Computed values

When Al5PSb4 [I-4] (-1.2% biaxial strain in the (001) plane) is calculated with DFT-r2SCAN, the calculated smallest valence-to-conduction band gap at the same k-point is 1.725 eV.
We ran DD-r²SCANH on ZnO2 [Pa-3] and found that its calculated smallest valence-to-conduction band gap at the same k-point is 5.896 eV.
We ran sX-LDA on LiLaPtSn [F-43m, cubic] (in the LiScPtSn lattice) and found that its calculated smallest valence-to-conduction band gap at the same k-point is 1.031 eV.
When thortveitite (Sc2Si2O7) [C2/m] (-2.4% biaxial strain in the (001) plane) is calculated with DD-r²SCANH, the calculated smallest valence-to-conduction band gap at the same k-point is 8.318 eV.
We ran GW (G₀W₀@HSE06) on B2AsSb [P-4m2, tetragonal] (+1.5% shear deformation between [100] and [001]) and found that its calculated smallest valence-to-conduction band gap at the same k-point is 1.575 eV.
We ran rSCAN on Sr4BaS5 [I4/mmm] and found that its calculated smallest valence-to-conduction band gap at the same k-point is 2.749 eV.
We ran r²SCAN0 on CdI2-type silicon(IV) sulfide (uniaxial strain ∥ [11-20]: +1%, transverse dimensions constant) and found that its calculated smallest valence-to-conduction band gap at the same k-point is 3.842 eV.
We ran r²SCAN-L on AlGaN2 [R3m, rhombohedral] and found that its calculated smallest valence-to-conduction band gap at the same k-point is 2.723 eV.
We ran r²SCAN+D3(BJ)-ATM on KSr2Nb3O10 [P4/mmm, tetragonal] and found that its calculated smallest valence-to-conduction band gap at the same k-point is 2.355 eV.
We ran BEEF-vdW on Mg2CdZn2O5 [R-3m] and found that its calculated smallest valence-to-conduction band gap at the same k-point is 1.477 eV.
We ran DFT-r2SCAN on Rb3P [P63/mmc] and found that its calculated smallest valence-to-conduction band gap at the same k-point is 0.400 eV.
We ran DFT-r2SCAN on Ca2InSbO6 [C2/m] and found that its calculated smallest valence-to-conduction band gap at the same k-point is 3.126 eV. When Ca2InSbO6 (P21/c) is measured, the band gap is 4.5 eV (powder, diffuse reflectance).